First-principles data

At the r2SCAN+rVV10 level, a (2 2 1)-oriented NiSc₂Ge₆ surface (C2/m) (ISPIN = 1) shows a surface energy of 1.4 J/m2.
At the HSE06 level, W₃Ti₂N₅ (Cm) shows a theoretical band gap of 0.0 eV.
According to r2SCAN, chalcopyrite BeCN2 (I-42d) has a shear modulus of 307 GPa and a Young's modulus of 704 GPa.
When AlN (P63mc) is measured, the band gap is 6.1 eV (wurtzite, 0 K) and the density is 3.26 g/cm³ (wurtzite, 300 K). According to HSE06, wurtzite aluminum nitride (P6₃mc) has a theoretical least direct gap of 5.62 eV, a density of 3.28 g/cm³ and an energy above competing phases of -1506 meV/atom.
According to r2SCAN, ordered NiGe₀.₂₅Si₀.₇₅ (Pm) has a density of 6.62 g/cm³, an energy above competing phases of 23 meV/atom and a states at Fermi level of 0.26 per eV per atom.
According to PBEsol, the (10-11) surface of NiB (nickel monoboride) (P6₃/mmc) (ISPIN = 1) has a surface energy of 0.7 J/m2.
At the r2SCAN+rVV10 level, Ba2MnNi2 (P-3m1) shows a density of 5.16 g/cm³, an energy above competing phases of 115 meV/atom, a cohesive energy of 3.57 eV/atom and a states at Fermi level of 0.58 per eV per atom.
At the r2SCAN level, Ti4NiAg2 (I4/mmm) shows a volume of 16 Å³/atom.
At the r2SCAN+rVV10 level, the (100) surface of BiSnNb2S4 (P21/c) shows a surface energy of 0.2 J/m2.
At the r2SCAN level, In₂Hf₃C₂ (R-3m) shows a formation energy of -0.7 eV/atom.
At the r2SCAN level, KCs₂ (I4/mcm) shows a volume of 112 Å³/atom.
At the HSE06 level, HgZn7S8 (P3m1) shows a theoretical band gap of 2.8 eV.
According to r2SCAN, Na4Zn3Se5 (Pnma) has a magnetic moment of 0.0 μB/atom.
At the r2SCAN+U+rVV10 level, the (010) surface of wolframite-type NiMoO4 (P2/c) (remark: about 1.0 eV more on a face of like energy) shows a semilocal ionisation energy of 6.76 eV and a semilocal electron affinity of 4.33 eV.
At the r2SCAN+U level, URb₂Br₆ (P2₁/c) shows a shear modulus of 3 GPa and a Young's modulus of 7 GPa.
At the PBEsol level, Pd₅CuLa₂S₈ (Pmmm) shows a magnetic moment of 0.0 μB/atom.
At the r2SCAN level, a (10-12)-oriented Os₂WNb₅ surface (P3₁21) shows a surface energy of 3.1 J/m2.
According to the Wannier-Mott model (on r2SCAN's masses and permittivity), chalcopyrite silver indium diselenide (remark: by the Wannier-Mott model) has a theoretical binding energy of the exciton that the optical gap counts of 0.01 eV.
According to r2SCAN, Zn₂Ag₃KCl₈ (Pmn2₁) has a theoretical band gap of 2.9 eV.
According to derived from r2SCAN, and from the RPA on the lowest face (on RPBE's orbitals, with r2SCAN's relaxation), Ni₂ZrY (Amm2) has a ratio of shear modulus times atomic spacing to surface energy by the RPA of 5.0.
According to r2SCAN+rVV10, Nb₄SiSe₈ (P6₃mc) has a density of 6.30 g/cm³, an energy above competing phases of 70 meV/atom, a cohesive energy of 5.00 eV/atom and a states at Fermi level of 0.43 per eV per atom.
At the HSE06 level, half-Heusler SnAuY (F-43m) shows a theoretical least direct gap of 1.45 eV and a theoretical band gap with spin-orbit coupling of 0.00 eV.
At the the study of adsorption in BEEF-vdW (on RPBE's structures) level, a (0 0 1)-oriented SnAg₄YSb₂Te₈ surface (C2/m) (slab: large) shows a spread of the adsorption energy of H over BEEF-vdW's ensemble of 0.16 eV, a spread of the adsorption energy of CO over BEEF-vdW's ensemble of 0.15 eV and a spread of the adsorption energy of H less that of CO over BEEF-vdW's ensemble of 0.16 eV.
At the r2SCAN level, ScHoB₄ (P6/mmm) shows a volume of 11 Å³/atom.
According to r2SCAN+rVV10, AlGa₂N₃ (I-4m2) has a formation energy of -1.0 eV/atom.
At the r2SCAN level, CdTc₂Ti₃ (P4/mmm) shows a bulk modulus of 151 GPa.
According to r2SCAN, Ag3Hg2Zn2 (I4/mmm) has a density of 11.37 g/cm³, an energy above competing phases of 53 meV/atom, a cohesive energy of 1.76 eV/atom and a states at Fermi level of 0.23 per eV per atom.
According to r2SCAN, AuAgTa (P4/nmm) has a density of 15.32 g/cm³, an energy above competing phases of 136 meV/atom, a cohesive energy of 4.74 eV/atom and a states at Fermi level of 0.66 per eV per atom.
As measured, La (P63/mmc) has a volume of 37.42 Å³/atom (diffraction). According to r2SCAN, dhcp lanthanum (P6₃/mmc) has a volume of 37 Å³/atom.
According to r2SCAN, a (1 1 0)-oriented ordered inverse spinel MnMg₂O₄ surface (remark: may be polar) has a surface energy of 1.8 J/m2.
According to HSE06, TcIn₁₄MgO₂₄ (P1) has a theoretical band gap of 2.2 eV.
According to r2SCANh, Hf₂Pb₂SrS₇ (Cmc2₁) has a formation energy of -1.5 eV/atom.